Ti3NiRh2 in P4/mmm, No. 123
functional: GGA-PBEsol
volume per atom: 14.0 Å3/atom

PbCO2Cl in C2/m, No. 12, +2% biaxial strain in the (010) plane
functional: r2SCAN meta-GGA
volume per atom: 17.0 Å3/atom

Hf2Se4Br3Cl in P1
functional: HSE06+D3(BJ)
volume per atom: 25.7 Å3/atom

HfZrZnIn in P4mm, No. 99
functional: r2SCAN meta-GGA
volume per atom: 19.8 Å3/atom

CuSnSb in P3m1, No. 156
functional: GGA-PBEsol
volume per atom: 22.1 Å3/atom

Pb2SnSe3 in Imm2, No. 44
functional: GGA-PBEsol
volume per atom: 27.7 Å3/atom

NbTiAl10 in P312, No. 149
functional: GGA-PBEsol
volume per atom: 16.0 Å3/atom

Zn2HfSnO6 in R3, No. 146
functional: PBEsol0
volume per atom: 11.2 Å3/atom

Pb3GeO8 in R-3, No. 148
functional: HISS+SOC
volume per atom: 11.1 Å3/atom

Li3As in Fm-3m, No. 225
functional: r2SCAN meta-GGA
volume per atom: 14.1 Å3/atom
experimental value: Li3As (P63/mmc): volume = 16.27 Å³/atom (diffraction)

Mg2AsN3 in Cmc21, No. 36
functional: PET-OMAD-S (machine-learned potential)
volume per atom: 12.2 Å3/atom

YNi4Ga in Cmmm, No. 65
functional: PET-OMat-S (machine-learned potential)
volume per atom: 14.1 Å3/atom

BaH4O2BrCl in Cm, No. 8
functional: HSE06 hybrid DFT
volume per atom: 23.2 Å3/atom

Bi2TeO6 in Ccce, No. 68
functional: rMS-RPBEl
volume per atom: 14.9 Å3/atom

LaZnAl in Imm2, No. 44
functional: HSE12s
volume per atom: 23.5 Å3/atom

FeNi3Al4 in P4/mmm
functional: r2SCAN meta-GGA
volume per atom: 11.7 Å3/atom